Calculated properties

Measurements on unstrained BaTiO3 (R3m) find a volume of 12.84 Å³/atom (diffraction). DFT (PBEsol) predicts that rhombohedral barium titanium oxide (+1.5% biaxial strain parallel to (0001)) has an average volume per atom of 13.2 Å3/atom. PBE0@PBE gives Rb2BrCl (P4/mmm) a calculated Eg (direct) of 6.447 eV. GFN1-xTB (tight binding) gives SbB₃N₄ (Pmm2, #25) (lattice parameters set to AlB₃N₄ values) (remark: doubtful: it relaxed to a cell whose proportions differ from the given one's by over 8%) a mean density of states in a window of roughly ±0.2 eV centred on EF of 0.450 states/eV per atom. PBE+D3(BJ) predicts that AlB₇N₈ (Cm, #8) (2 GPa) (remark: doubtful) has an effective mass of electrons of 1.04 m₀. DFT (PBE) predicts that ordered Hf₀.₅Zr₀.₅Si (Cmmm, #65) has a ΔHf of -0.51 eV atom⁻¹. DFT (PBEsol) predicts that AsAlNSb (P3m1, #156) (lattice parameters set to InAlNSb values) has an average nearest-neighbor distance ⟨dNN⟩ of 2.166 Å and a mean distance between the arsenic site and the 3 closest atoms of 2.252 Å. DFT (PBE) gives Ca₄RbAsO₃ (P6̄m2, #187) (-1.6% uniaxial deformation along [0001]) an average volume per atom of 24.7 Å3/atom. DFT (PBEsol) predicts that NbTiO₄ (Cmmm, #65) (-0.75% uniaxial deformation along [100]) has a mean density of states in a window of roughly ±0.2 eV centred on EF of 0.571 states/eV per atom, an E(ε) − E(0) of 0.943 meV/atom and a uniaxial stress (+ tensile, − compressive) of -3.507 GPa. In experiments on InAs (P63mc), the highest zone-centre phonon is 217.2 cm⁻¹ (nanostructure, 78 K, Raman scattering). GFN1-xTB (tight binding) gives wurtzite indium(III) arsenide (P6₃mc, #186) (+2% biaxial strain parallel to (0001)) (remark: without LO-TO splitting) a highest optical phonon frequency at Γ of 225 cm⁻¹. DFT (PBEsol) gives HfNiGe (F-43m) (-2% biaxial strain in the (001) plane) a D_calc of 10.90 g cm⁻³, an average nearest-neighbor distance ⟨dNN⟩ of 2.484 Å, a shortest bond length from Hf to its first coordination sphere of 2.484 Å, a distance from Hf to its farthest first-shell neighbor of 2.484 Å and a strain component in the direction normal to (001) of 1.585 %. Experimentally, Mg2CaAs2 (P-3m1) has a volume of 23.26 Å³/atom (diffraction). WC predicts that Mg₂CaAs₂ (P3̄m1, #164) has an average volume per atom of 23.2 Å3/atom. DFT (PBE) gives CdSnN2 (P-4m2) (remark: doubtful) an elastic stiffness constant C44 of 66.03 GPa, a Hill-averaged Poisson ratio of 0.324, a longitudinal sound velocity vl (polycrystalline) of 5.173 km s⁻¹, an aggregate shear-wave velocity VS of 2.642 km s⁻¹ and a Debye temperature from elastic constants of 349.1 K. WC gives Fe₈Mo₃Ti (P3m1, #156) (-1.5% uniaxial deformation along [0001]) a mean density of states in a window of roughly ±0.4 eV centred on EF of 1.359 states/eV per atom. revTPSS gives ordered Ge₀.₅Si₀.₅O₂ (Cmmm, #65) an average volume per atom of 8.8 Å3/atom. DFT (PBEsol) predicts that AlCuRu (Fmmm, #69) has an a-axis length of 4.634 Å, a b lattice parameter of 7.652 Å, a unit-cell edge length c of 8.962 Å, a D_calc of 8.009 g cm⁻³, an average nearest-neighbor distance ⟨dNN⟩ of 2.364 Å and a shortest bond length from Ru to its first coordination sphere of 2.339 Å. Experimentally, LaScO3 (Pnma) has a band gap of 6.0 eV (onset of optical conductivity). WC predicts that lanthanum scandium oxide (P3m1, #156) has a calculated Eg (direct) of 3.625 eV.